Compound & Space group & Case & experimental value & Method & Remark & Result \\
\hline
W5Al2C3 & R-3m & - & - & OFR2 & - & density of states within about 0.2 eV of the Fermi level 0.633 states/eV per atom \\
Ru2Co5Ni3 & P3m1 & - & - & DFT (PBEsol) & - & density of states within about 0.2 eV of the Fermi level 1.150 states/eV per atom; spin polarisation near the Fermi level -36.23 %; largest spin moment on one atom 1.716 μB \\
Pd5Ag & C2/m & +2% biaxial strain parallel to (001), zero out-of-plane strain & - & DFT (PBEsol) & - & density of states within about 0.2 eV of the Fermi level 1.769 states/eV per atom; energy relative to the unstrained cell 14.79 meV/atom; mean in-plane stress, positive in tension 7.425 GPa \\
Ca2Pd2Zn & Immm & - & - & rMS-RPBEl & - & density of states within about 0.2 eV of the Fermi level 0.398 states/eV per atom \\
Zr6RuCd2 & P-62m & - & - & WC & - & density of states within about 0.2 eV of the Fermi level 1.216 states/eV per atom \\
PtCu3Al & Imm2 & - & - & WC & - & density of states within about 0.2 eV of the Fermi level 0.308 states/eV per atom \\
Co3Pd & P-6m2 & - & - & BEEF-vdW & - & density of states within about 0.2 eV of the Fermi level 1.051 states/eV per atom; mean Fermi velocity 2.813 10⁵ m/s; spin polarisation near the Fermi level -72.41 %; largest spin moment on one atom 1.815 μB \\
Pt2VS6 & C2/m & at the lattice parameters of Pt2TaS6 & - & r2SCAN-L & - & density of states within about 0.2 eV of the Fermi level 0.475 states/eV per atom; spin polarisation near the Fermi level 89.76 %; largest spin moment on one atom 1.190 μB \\
Eu2Zn2SiGe & P-6m2 & - & - & mBEEF & doubtful: the average over energy may be far from the value at the Fermi level itself, and can even change the other way & density of states within about 0.2 eV of the Fermi level 1.085 states/eV per atom \\
L12 TiPd3 & - & - & - & rMS-RPBEl & - & density of states within about 0.2 eV of the Fermi level 0.417 states/eV per atom; mean Fermi velocity 2.445 10⁵ m/s \\
Fe2WCSn & P4/mmm & -2% biaxial strain in the (001) plane & - & mBEEF & - & density of states within about 0.2 eV of the Fermi level 0.537 states/eV per atom; spin polarisation near the Fermi level -57.19 %; largest spin moment on one atom 2.069 μB \\
U2Pd2Sn & P4/mbm & - & ordered moment 2 μB (for U, give or take 0.1, at 10 K, by neutron diffraction) & HSE12 & - & density of states within about 0.2 eV of the Fermi level 0.496 states/eV per atom; spin polarisation near the Fermi level 8.11 %; largest spin moment on one atom 1.998 μB \\
LuAuSi & P-6m2 & - & - & vdW-DF-cx & - & density of states within about 0.2 eV of the Fermi level 0.261 states/eV per atom \\
Ba2TiTaO6 & Fm-3m & - & - & DFT (r2SCAN) & - & density of states within about 0.2 eV of the Fermi level 0.226 states/eV per atom \\
Pd2GeSi & Pmc21 & - & - & revTPSS & - & density of states within about 0.2 eV of the Fermi level 0.288 states/eV per atom \\
CoGaGe & P4/nmm & -2.4% biaxial strain in the (001) plane & - & rSCAN & - & density of states within about 0.2 eV of the Fermi level 0.326 states/eV per atom; spin polarisation near the Fermi level 30.82 %; largest spin moment on one atom 0.599 μB \\
BaRh2Sn & Pmmn & - & - & LDA+SOC & - & density of states within about 0.2 eV of the Fermi level 0.544 states/eV per atom; energy relative to the R-3m structure 18.30 meV/atom \\
niobium disulfide & R-3m & -3% uniaxial strain parallel to [11-20] & - & rev-vdW-DF2 & - & density of states within about 0.2 eV of the Fermi level 0.570 states/eV per atom; mean Fermi velocity 4.547 10⁵ m/s; energy relative to the unstrained cell 8.164 meV/atom; uniaxial stress, positive in tension -4.703 GPa \\
In3Se4 & R-3m & P = 3 GPa & - & r2SCAN+D3(BJ) & - & density of states within about 0.2 eV of the Fermi level 0.151 states/eV per atom \\
RuCoNiCu2Al5 & Amm2 & uniaxially strained by -3.6% along [001], zero transverse strain & - & DFT (PBEsol) & - & density of states within about 0.2 eV of the Fermi level 0.290 states/eV per atom; largest spin moment on one atom 0.000 μB; energy relative to the unstrained cell 15.97 meV/atom; uniaxial stress, positive in tension -11.95 GPa \\
Ta7Mo & R-3m & +2.4% uniaxial strain along [1-100] & - & DFT (r2SCAN) & - & density of states within about 0.2 eV of the Fermi level 1.135 states/eV per atom; energy relative to the unstrained cell 5.198 meV/atom; uniaxial stress, positive in tension 3.934 GPa \\
La4Ir3Ge & Pmm2 & P = 3 GPa & - & DFT (r2SCAN) & - & density of states within about 0.2 eV of the Fermi level 0.523 states/eV per atom \\
La5As4Bi & I4/mmm & uniaxially strained by -3% along [110], zero transverse strain & - & v2-sregTM & - & density of states within about 0.2 eV of the Fermi level 0.081 states/eV per atom \\
Zr2NbB4 & Immm & - & - & hybrid DFT (HSE06) & - & density of states within about 0.2 eV of the Fermi level 0.271 states/eV per atom \\